First-principles data

Bi2Co2Al2O9 (space group Pbam) by DFT (r2SCAN) → magnetic moment 0.0 μB per atom
FeMgO2 (space group R-3m, rhombohedral), +2% uniaxial strain along [1-100] by DFT (PBE) → magnetic moment 1.0 μB per atom
VN (space group Fm-3m), on the lattice of NbN by WC → magnetic moment 0.4 μB per atom
NbFeCdO5 (space group C2/c, monoclinic) by DFT (r2SCAN) → magnetic moment 0.0 μB per atom
Ca5Mn2Sb6 (space group Pbam) by DFT (PBE) → magnetic moment 0.6 μB per atom
tetragonal RuSrO3 (space group I4/mcm, tetragonal), at 5 GPa by DFT (PBEsol) → magnetic moment 0.3 μB per atom; vs measured: RuSrO3 (Pnma) at ambient pressure: saturation moment per atom 0.32 μB
Fe2RuScO6 (space group R3, rhombohedral), +2.25% shear strain between [0001] and [11-20] by DFT (PBEsol) → magnetic moment 0.1 μB per atom
MnCdSe2 (space group Pm, monoclinic), +3% biaxial strain in the (100) plane by PBE0 → magnetic moment 0.0 μB per atom
rutile VO2 (space group P42/mnm) by vdW-DF-C09 → magnetic moment 0.3 μB per atom
CrSBr, two-dimensional (2D) nanosheet, +1.2% uniaxial strain in its plane, at right angles to a shortest lattice vector by PBE+U → magnetic moment 1.0 μB per atom
WFeS3Se (space group P3m1, trigonal), at 1 GPa by rev-vdW-DF2 → magnetic moment 0.3 μB per atom
YVCo3B (space group P6/mmm) by DFT (PBE) → magnetic moment 0.0 μB per atom
CoK3Ge2O7 (space group C2/c, monoclinic) by DFT (r2SCAN) → magnetic moment 0.3 μB per atom
PtTiSe2Te2 (space group P-3m1, trigonal), at 1 GPa by DFT (LDA) → magnetic moment 0.0 μB per atom
hexagonal FeTe (space group P63/mmc, hexagonal), +1% uniaxial strain along [0001] by DFT (PBE) → magnetic moment 0.7 μB per atom
Ni3Co2Fe (space group P4mm, tetragonal) by DFT (r2SCAN) → magnetic moment 1.4 μB per atom
ordered FeCo2In0.5Al0.5 (space group R-3m, rhombohedral), +3.6% biaxial strain in the (0001) plane, other dimensions held by DFT (PBE) → magnetic moment 1.3 μB per atom
FeNi (space group P-6m2, hexagonal) by DFT (PBEsol) → magnetic moment 1.5 μB per atom; vs measured: Fe0.5Ni0.5 (alloy, Fm-3m): saturation moment per atom 1.56 μB (single crystal, 300 K, disordered, volume magnetization)
Cs3VF8 (space group P63mc) by DFT (r2SCAN) → magnetic moment 0.0 μB per atom
FePtNi2 (space group P2/m) by DFT (PBE) → magnetic moment 1.1 μB per atom
AlCo3B (space group Pm-3m, cubic) by DFT (PBE) → magnetic moment 0.2 μB per atom
Ni3Fe2 (space group R-3m, rhombohedral) by DFT (PBEsol) (remark: doubtful) → magnetic moment 1.3 μB per atom; vs measured: Fe0.4Ni0.6 (alloy, Fm-3m): saturation moment per atom 1.5 μB (magnetisation)
NiPd (space group P-6m2), on the lattice of NiCu by DFT (PBE) → magnetic moment 0.5 μB per atom
ReV2WS8 (space group P-6m2, hexagonal) by PBE+rVV10L → magnetic moment 0.1 μB per atom